Computed values

B1 KI by DFT (PBEsol) -> shear modulus (Hill average) 6.08 GPa, Young's modulus (Hill average) 15.65 GPa, elastic constant C11 29.62 GPa, elastic constant C12 3.46 GPa, elastic constant C44 3.44 GPa, Poisson's ratio (Hill average) 0.286 [measured: shear modulus 6 GPa, Young's modulus 15.34 GPa (NaCl structure, polycrystal, 298 K, Voigt-Reuss-Hill average of single-crystal constants, from single-crystal elastic constants), C11 27.5 GPa (single crystal, 300 K), C12 4.3 GPa (adiabatic), C44 3.7 GPa (cubic, single crystal, 298 K), Poisson's ratio 0.289 (rock salt, single crystal, 295 K, Hill average of single-crystal constants, ultrasonic pulse)]
ordered Ta0.5Nb0.5C (space group P-6m2, No. 187) by MACE-MPA-0 (machine-learned potential) -> shear modulus (Hill average) 82.27 GPa, Young's modulus (Hill average) 226.4 GPa, elastic constant C11 447.5 GPa, elastic constant C12 221.9 GPa, elastic constant C13 202.0 GPa, elastic constant C33 604.0 GPa
ZnCsCl3 (space group Pm-3m, No. 221) by MACE-MPA-0+D3(BJ) (machine-learned potential) -> shear modulus (Hill average) 20.25 GPa, Young's modulus (Hill average) 52.13 GPa, elastic constant C11 63.72 GPa, elastic constant C12 29.30 GPa, elastic constant C44 22.58 GPa, Poisson's ratio (Hill average) 0.287
rock-salt CaTe (space group Fm-3m) by rev-vdW-DF2 -> shear modulus (Hill average) 25.58 GPa, Young's modulus (Hill average) 63.05 GPa, elastic constant C11 91.56 GPa, elastic constant C12 13.08 GPa, elastic constant C44 19.09 GPa
TiPtSi (space group F-43m) by PET-OMAD-S (machine-learned potential) -> shear modulus (Hill average) 68.31 GPa, Young's modulus (Hill average) 181.8 GPa, elastic constant C11 242.9 GPa, elastic constant C12 147.4 GPa, elastic constant C44 86.79 GPa, Poisson's ratio (Hill average) 0.331
NbHfB4 (space group Pmmm, No. 47) by PET-OMAD-S (machine-learned potential) -> shear modulus (Hill average) 201.7 GPa, Young's modulus (Hill average) 476.2 GPa, highest zone-centre vibration of the computed cell 782.4 cm⁻¹, energy of mixing from HfB2 and NbB2 in the P6/mmm structure -13.29 meV/atom, Poisson's ratio (Hill average) 0.180, longitudinal speed of sound in a polycrystal 7.465 km/s [measured: Nb0.5Hf0.5B2 (alloy, P6/mmm): Young's modulus 586 GPa (97.4% dense, micro-indentation at 3 N)]
AlB3As4 (space group P-43m, No. 215) by DFT (PBEsol) -> shear modulus (Hill average) 82.75 GPa, Young's modulus (Hill average) 199.6 GPa, highest zone-centre vibration of the computed cell 633.4 cm⁻¹, energy of mixing from AlAs and BAs in the F-43m structure 212.5 meV/atom, Poisson's ratio (Hill average) 0.206, Vickers hardness (empirical estimate) 12.50 GPa
RbKTe (space group F-43m) by DFT (PBEsol) -> shear modulus (Hill average) 6.02 GPa, Young's modulus (Hill average) 15.71 GPa, highest zone-centre vibration of the computed cell 95.94 cm⁻¹, energy of mixing from K2Te and Rb2Te in the Fm-3m structure 6.587 meV/atom, Poisson's ratio (Hill average) 0.305, longitudinal speed of sound in a polycrystal 2.697 km/s
HgZnSSe (space group P3m1) by Stillinger-Weber (force field) -> shear modulus (Hill average) 25.43 GPa, Young's modulus (Hill average) 67.87 GPa, elastic constant C11 98.91 GPa, elastic constant C12 52.61 GPa, elastic constant C13 49.22 GPa, elastic constant C33 116.7 GPa
BSb (space group F-43m, No. 216) by PET-OMAD-S (machine-learned potential) -> shear modulus (Hill average) 70.89 GPa, Young's modulus (Hill average) 171.7 GPa, highest zone-centre vibration of the computed cell 608.5 cm⁻¹, Poisson's ratio (Hill average) 0.211, longitudinal speed of sound in a polycrystal 5.597 km/s, transverse speed of sound in a polycrystal 3.387 km/s
rock-salt TlCl by DFT (LDA) -> shear modulus (Hill average) 8.62 GPa, Young's modulus (Hill average) 23.62 GPa, elastic constant C11 68.82 GPa, elastic constant C12 10.96 GPa, elastic constant C44 2.61 GPa [measured: TlCl (CsCl type, Pm-3m): shear modulus 9.24 GPa (300 K, Hill average from single-crystal constants, ultrasonic pulse); TlCl (Pm-3m): Young's modulus 24 GPa]
MgGeN2 (space group P3m1, No. 156) by DFT (PBEsol) -> shear modulus (Hill average) 71.23 GPa, Young's modulus (Hill average) 182.2 GPa, elastic constant C11 250.9 GPa, elastic constant C12 96.88 GPa, elastic constant C13 66.70 GPa